DFT (PBEsol) predicts that Be2C3 (Pnnm) has a V/N of 8.1 A^3/atom.
DFT (PBEsol) predicts that BaCa2P2 (P-3m1) (+3% uniaxial strain along [11-20]) has a V/N of 30.1 A^3/atom.
Experiment gives NaS (R-3m) a volume of 26.23 Å³/atom (diffraction). PET-OMat-S+D3(BJ) (machine-learned potential) gives NaS (P-1) a V/N of 23.1 A^3/atom.
LAK gives B82-Zr2Al (P63/mmc) a V/N of 21.3 A^3/atom.
PET-OMat-S (machine-learned potential) gives W4C2SiGe (P-6m2) a V/N of 13.2 A^3/atom.
PET-MAD-S 1.6 (machine-learned potential) gives AlInAsBi (Pmm2) a V/N of 30.0 A^3/atom.
PET-OMAD-S (machine-learned potential) predicts that rhombohedral GaAlN2 (R-3m, #166) (6 GPa) has a V/N of 8.7 A^3/atom.
HSE06 hybrid DFT gives orthorhombic MgNiO2 (Pmmm, #47) a V/N of 9.1 A^3/atom.
N12 predicts that In3N2P (I-4m2) has a V/N of 18.2 A^3/atom.
GFN1-xTB (tight binding) gives CuPt-ordered InAlP2 (2 GPa) a V/N of 23.1 A^3/atom.
DFT (PBEsol) gives RbNa2H3 (Immm) (-0.75% uniaxial strain along [001]) a V/N of 17.9 A^3/atom.
DFT (PBEsol) predicts that Mg4BiAsN6 (Cm) has a V/N of 13.2 A^3/atom.
Experimentally, unstrained Ni2In3 (P-3m1) has a volume of 17.65 Å³/atom (diffraction). r2SCAN+rVV10 predicts that trigonal Ni2In3 (P-3m1, #164) ((11-20) biaxial strain, ε = +2%) has a V/N of 17.8 A^3/atom.
HSE03 gives tetragonal CaMgZn2Ga (I-4m2, #119) a V/N of 21.0 A^3/atom.
DFT-LDA gives SrCaBi4O8 (Cm) a V/N of 16.2 A^3/atom.
r2SCAN meta-GGA predicts that tetragonal HfMnPt2 (I4/mmm, #139) has a V/N of 16.2 A^3/atom.